With PET-OMAD-S (machine-learned potential), we obtain for CsMgBi (space group No. 129) a bulk elastic modulus of 16 GPa.
With LDA, we obtain for Zr2Nb3N5 (space group No. 187) (cell parameters taken from Ti2Nb3N5) a density of states within about 0.2 eV of the Fermi energy of 0.304 states/eV per atom.
Calculations on NaZnAs (space group No. 129) with r2SCAN (remark: without LO-TO splitting) yield a maximum zone-center phonon frequency (no LO-TO splitting) of 228 1/cm.
Calculations on Cs2GeI6 (space group Fm-3m) (-2.4% uniaxial strain along [110]) with PBEsol yield a V/N of 40 A^3/atom.
With PET-MAD-S 1.6 (machine-learned potential), we obtain for Nb6AsP5 (space group No. 8) (+1% [001] uniaxial strain) a V/N of 16 A^3/atom.
With PBE, we obtain for a sheet of Hf6S10TeSe (biaxially strained in plane by +2%) an electron affinity of 4.9 eV.
With PBE, we obtain for YGaO3 (space group No. 155) an electron effective mass m* of 0.37 m_e.
With SCAN, we obtain for HfZr2CrN4 (space group No. 12) a density of states within about 0.2 eV of the Fermi energy of 0.302 states/eV per atom, a spin polarisation in the vicinity of the Fermi level of -0.88 % and a largest atomic spin magnetic moment of 2.518 Bohr magnetons.
Calculations on a sheet of HfSnS4 (on the lattice of TiSnS4) with HSE06 yield a calculated direct band gap of 1.887 eV.
Calculations on Ni6SbTe2 (space group No. 107) (+2% biaxial strain parallel to (110)) with LDA yield a calculated band gap of 0.0 eV.
With PBE, we obtain for a sheet of FeSe (ferrous selenide) (uniaxially strained by +2% along a shortest lattice vector) (remark: doubtful; without LO-TO splitting) a maximum zone-center phonon frequency (no LO-TO splitting) of 328 1/cm.
With PBEsol, we obtain for a sheet of CuSn5O6 a density of states within about 0.2 eV of the Fermi energy of 0.067 states/eV per atom.
Calculations on Zr4Co7Ge6 (space group No. 229) (-0.8% biaxial strain parallel to (001)) with LDA yield a calculated band gap of 0.0 eV.
Calculations on Mn2NiO3 (space group No. 164) with rigid-ion Morse (force field) yield a V/N of 10 A^3/atom.
Calculations on TaMoPt4Si6 (space group Pm) (+1.6% uniaxial strain along [001]) with MACE-MPA-0 (machine-learned potential) yield an energy difference ΔE with respect to the unstrained lattice of 2.683 meV per atom and a σ_uniaxial (tensile > 0) of 3.582 GPa.
With HSE06@PBE, we obtain for Cs2Sn2Cl3Br3 (space group P-4m2) a calculated direct band gap of 1.436 eV. Experiment gives CsSnCl1.5Br1.5 (alloy, Pm-3m) a band gap of 2.26 eV (diffuse reflectance).
Calculations on Ca2Fe7P4 (space group Pmn21) with PBE yield a magnetic moment per atom of 0.6 μ_B/atom.
Calculations on LiAg2Al (space group No. 123) (P4/mmm atomic arrangement with 33% mixed pairs) with LDA (remark: doubtful) yield a density of states within about 0.4 eV of the Fermi energy of 0.286 states/eV per atom.
With r2SCAN, we obtain for Ga5C3N (space group P63mc) a calculated band gap of 0.6 eV.
With PBE, we obtain for calcite-type ScBO3 (space group R-3c) (+1% biaxial strain in the (11-20) plane) an energy difference ΔE with respect to the unstrained lattice of 1.547 meV per atom and an average in-plane stress (tensile positive) of 2.719 GPa.
With PBE, we obtain for NiAl7 (space group I4/mmm) (+1.2% biaxial strain in the (001) plane) a density of states within about 0.2 eV of the Fermi energy of 0.322 states/eV per atom.
Calculations on W3Mo (space group No. 10) (+3% shear deformation between [001] and [010]) with EAM (force field) yield an energy difference ΔE with respect to the unstrained lattice of 6.572 meV per atom and a τ_shear of 4.426 GPa.
With MACE-MPA-0 (machine-learned potential), we obtain for Na12In2CuAgO8 (space group No. 38) a bulk elastic modulus of 35 GPa.
With PBEsol, we obtain for CsCl-type RbI (space group Pm-3m) (+1% biaxial strain in the (001) plane) a calculated density of 4.208 g cm⁻³, a ⟨dNN⟩ of 3.790 angstrom, a shortest Rb–neighbor distance in the first coordination shell of 3.790 angstrom, a longest center-to-vertex distance in the Rb coordination polyhedron of 3.790 angstrom and a lattice strain Δd/d0 of the (001) planes of -0.350 %. Experiment gives unstrained RbI (NaCl structure, Fm-3m) a density of 3.5533 g/cm³ (295 K).